## karrooite (MgTi₂O₅)
SevenNet-0 (machine-learned potential) results
formation energy: -3.04 eV/atom
experimental value: formation enthalpy = -2509 kJ/mol (298 K, NIST-JANAF thermochemical tables)

## ordered AlAs₀.₇₅P₀.₂₅ (space group #221)
DFT-PBEsol results
formation energy: -0.25 eV/atom

## B1 F6 K2 (space group #8)
DFT-r2SCAN results
formation energy: -2.74 eV/atom

## Sr₂Pd₆Cu₃Ag intermetallic (space group #187)
MACE-MPA-0 (machine-learned potential) results
formation energy: -0.37 eV/atom

## Cs₂CeI₆ (cesium cerium iodide) (space group #225)
SevenNet-0 (machine-learned potential) results
formation energy: -1.55 eV/atom

## GaAlSb2 (space group Pmn21)
LAK results
remark: doubtful: it includes the strain energy of another functional's geometry
formation energy: -0.24 eV/atom

## Be1 S1 Te1 Zn1 (space group #8)
DFT-HSE06 results
remark: doubtful: it includes the strain energy of another functional's geometry
formation energy: -0.69 eV/atom

## ScAl₂Si₂ (scandium aluminum silicide) (space group #164)
r2SCAN+rVV10 results
remark: doubtful: it includes the strain energy of another functional's geometry
formation energy: -0.33 eV/atom

## Ag2 S6 Se1 V3 (space group #189)
DFT (LDA) results
remark: doubtful: it includes the strain energy of another functional's geometry
formation energy: -0.92 eV/atom

## LaO (lanthanum oxide) (space group #217)
DFT-r2SCAN results
formation energy: -3.00 eV/atom

## Mg2Rh2Si (space group P4/mbm)
DFT-r2SCAN results
formation energy: -0.69 eV/atom

## Ti₃MoIr intermetallic (space group #63)
MS0 results
remark: doubtful: it includes the strain energy of another functional's geometry
formation energy: -0.56 eV/atom

## Pt₃Zn₂O₈ (platinum zinc oxide) (space group #12)
DFT-r2SCAN results
remark: doubtful
formation energy: -0.93 eV/atom

## TiAgAl₂ intermetallic (space group #99)
DFT-HSE06 results
remark: doubtful: it includes the strain energy of another functional's geometry
formation energy: -0.10 eV/atom

## LiLuSTe (space group P3m1)
DFT-PBEsol results
formation energy: -1.51 eV/atom

## BePbSb₂ (beryllium lead antimonide) (space group #122)
vdW-DF2 results
formation energy: 0.10 eV/atom